Formula	Space group	System	Method	Volume per atom [A^3/atom]	expt.
Cu2ScGaO4 (copper scandium gallium oxide)	P-3m1, #164	-	MACE-MPA-0 (machine-learned potential)	12.4	-
Fe2CO	R-3m, #166	spin-restricted	LDA	8.1	-
LiAg3O2 (lithium silver oxide)	R-3m, #166	-	MACE-MPA-0 (machine-learned potential)	17.2	LiAg3O2 (Ibam): volume 14.10 Å³/atom (diffraction)
FeAl	Pm-3m	-2% biaxial strain in the (110) plane	MACE-MPA-0 (machine-learned potential)	11.3	unstrained FeAl (Pm-3m): volume 12.32 Å³/atom (diffraction)
Sn2Te3S	Cm	+3% biaxial strain in the (010) plane	r2SCAN+D3(BJ)	31.2	-
FeCo2PtAl8	P4/mmm	at 4 GPa	GGA-PBE	15.4	-
Ruddlesden-Popper Sr2MnO4	-	uniaxial [110] strain of +2%	GGA-PBEsol	12.7	unstrained Sr2MnO4 (I4/mmm): volume 12.80 Å³/atom (diffraction)
BiRuO3 (bismuth ruthenium oxide)	P4mm, #99	at 10 GPa	LDA	11.7	-
Hf3VCN3	I4mm, #107	(001)-plane biaxial strain: +1%	PET-OMat-S (machine-learned potential)	11.5	-
Ge3Si3N8	Pm, #6	-	r²SCAN	11.4	-
cubic SrNbO3	-	uniaxial [001] strain of -3%	PET-OMAD-S (machine-learned potential)	12.8	unstrained SrNbO3 (Pnma): volume 13.07 Å³/atom (diffraction)
L10 PdAu	-	-	GGA-PBE	16.5	-